DFT results

Q: What does r2SCAN give for TiPtSiGe in Pmc21 (+3% biaxial strain in the (001) plane)?
A: The lattice strain Δd/d0 of the (001) planes is -3.223 %.

Task: estimate the GLLB-SC result for Ge2Si3 in Cm (at 3 GPa).
Answer: calculated direct gap Eg,dir 1.181 eV

Q: What does PBEsol give for cesium lithium vanadium oxide (Cs2LiVO4) in Cmc21 (+2% biaxial strain in the (001) plane)?
A: The a is 6.119 angstrom, the lattice parameter b is 12.37 angstrom, the c lattice constant is 8.053 angstrom, the ρ_calc is 4.226 g cm⁻³, the ⟨dNN⟩ is 2.075 angstrom and the shortest bond length from Li to its first coordination sphere is 1.924 angstrom.
Experiment gives Cs2LiVO4 (Cmc21) a = 6.105, b = 12.226, c = 8.155 Å (diffraction, on the paper's own axes).

Task: estimate the LAK result for intermetallic Ag2NiAl in P3m1 (at 2.5 GPa) (remark: doubtful).
Answer: average vF 5.817 10⁵ m/s

Task: estimate the revPBE+D3(BJ) result for MgGeO2 in P4mm.
Answer: hole effective mass mh* harmonically averaged over directions 1.202 m₀

Q: What does MACE-MPA-0 (machine-learned potential) give for magnesium zinc oxide (Mg2Zn3O5) in Cm (+1.2% biaxial strain in the (001) plane)?
A: The mean atomic volume is 12 Å³ per atom.

Q: What does rev-vdW-DF2 give for SbBN2 in P-3m1 (+1.5% uniaxial strain along [0001])?
A: The mean atomic volume is 14 Å³ per atom.

Task: estimate the PBE result for intermetallic TaZn2 in P63/mmc (+2% biaxial strain in the (0001) plane).
Answer: mean atomic volume 15 Å³ per atom

Q: What does r2SCAN give for In6As5N in P31m (+1.2% biaxial strain in the (0001) plane)?
A: The mean atomic volume is 26 Å³ per atom.

Task: estimate the HSE06@PBE result for sodium silver indium sulfide (NaAgIn2S4) in C2/m (at 1 GPa).
Answer: calculated direct gap Eg,dir 2.086 eV

Task: estimate the PET-OMat-S (machine-learned potential) result for intermetallic Ni2Ag3Cu2Ga in Pmmm.
Answer: lowest optical phonon frequency at Γ (imaginary shown as negative) 80.60 cm-1

Q: What does MACE-MPA-0 (machine-learned potential) give for Ga2AlSbAs2 in P3m1?
A: The mean atomic volume is 26 Å³ per atom.

Q: What does PET-OMat-S+D3(BJ) (machine-learned potential) give for tantalum niobium phosphide (TaNb2P3) in Cm?
A: The lowest optical phonon frequency at Γ (imaginary shown as negative) is 115.4 cm-1.

Task: estimate the PBE+D3(BJ) result for 1T-HfS2 in P-3m1.
Answer: mean atomic volume 22 Å³ per atom

Task: estimate the PBEsol result for strontium hafnium oxide (SrHfO3) in R3m.
Answer: average ε∞ 4.421, mean long-wavelength refractive index 2.103 and ne − no 0.000

Q: What does PBEsol give for Fe4Se3Te in Pmm2 (+2% biaxial strain in the (001) plane)?
A: The calculated bandgap energy is 0.0 eV.